Computed values

Formula; Symmetry; Functional; Volume [Å³/atom]; expt.
Ge; P63/mmc, no. 194; DFT (PBE); 19.6; Ge (Fd-3m): volume = 22.64 Å³/atom (298 K, diffraction)